How well do first-principles methods describe antiperovskite Fe3GaN?

### Lattice constant a
| source | value | notes |
|---|---|---|
| DFT-PBE | 3.793 Å | calculated |
| lab | 3.797 Å | powder, X-ray diffraction |